With PBEsol+SOC, we obtain for TaNi7 (space group Fm-3m) (remark: doubtful) a total magnetic moment per atom of 0.07 μ_B/atom.
With GGA-PBEsol, we obtain for AgGd₂Zn (space group No. 123) (ε_biax = -2% in the (001) plane) a total magnetic moment per atom of 3.65 μ_B/atom.
Calculations on Ni₂PdPt₂Ru (space group No. 119) with HSE (remark: doubtful: the cells may be in different spin or electronic states, so their differences needn't come from the stated change) yield a total magnetic moment per atom of 0.59 μ_B/atom.
Calculations on Na₂NiS₂ (space group No. 72) with HSE (remark: not the ground state) yield a total magnetic moment per atom of 0.40 μ_B/atom.
With optPBE-vdW, we obtain for BaInVF6 (space group P312) a total magnetic moment per atom of 0.22 μ_B/atom.
With ωB97X, we obtain for O₃PbV (space group No. 11) (moments aligned ferromagnetically) a total magnetic moment per atom of 0.20 μ_B/atom.
Calculations on Co₂Ga₃Mn (space group No. 123) with rSCAN yield a total magnetic moment per atom of 0.41 μ_B/atom.
Calculations on Co₂SnTi (space group No. 123) (ε_biax = -0.5% in the (001) plane) with r²SCAN yield a total magnetic moment per atom of 0.51 μ_B/atom. In the lab, unstrained Co2SnTi (L2_1 Heusler, Fm-3m) shows a saturation moment per atom of 0.4925 μB (5 K, SQUID magnetometry).